Simulation summary

Task: estimate the Stillinger-Weber (force field) result for Cd3S2Te in P3m1 (-3% biaxial strain in the (0001) plane).
Answer: volume 26 Å³ per atom

Task: estimate the DFT (LDA) result for CuAu-ordered AsGa2Sb in No. 115 ((001) in-plane biaxial strain of -1.2%).
Answer: volume 25 Å³ per atom

Q: What does vdW-DF2 give for Ge3Ni3PtSi in No. 6?
A: The volume is 16 Å³ per atom.

Q: What does LAK give for CKNTe in No. 57?
A: The volume is 26 Å³ per atom.

Q: What does PET-OMat-S (machine-learned potential) give for Al3In in No. 139 ((001) in-plane biaxial strain of +2%)?
A: The volume is 20 Å³ per atom.

Task: estimate the DFT-PBEsol result for As4CZr5 in No. 166 (external pressure of 6 GPa).
Answer: volume 18 Å³ per atom

Task: estimate the RPBE result for MgPbSeTe in No. 156.
Answer: volume 39 Å³ per atom

Q: What does MACE-MPA-0+D3(BJ) (machine-learned potential) give for KLaRu2O6 in Amm2 (+3% biaxial strain in the (001) plane)?
A: The volume is 13 Å³ per atom.

Q: What does DFT-PBE give for Ba2YNbO6 (barium yttrium niobate) in No. 123?
A: The volume is 16 Å³ per atom.
As measured, Ba2YNbO6 (Fm-3m) has a volume of 14.99 Å³/atom (diffraction).

Q: What does DFT-PBEsol give for GeSn in No. 119 ((001) in-plane biaxial strain of +1.6%)?
A: The volume is 29 Å³ per atom.

Q: What does GFN1-xTB (tight binding) give for AlGa2P3 in No. 44?
A: The volume is 22 Å³ per atom.

Task: estimate the DFT-PBE result for BaCaO6Ti2 in No. 99.
Answer: volume 13 Å³ per atom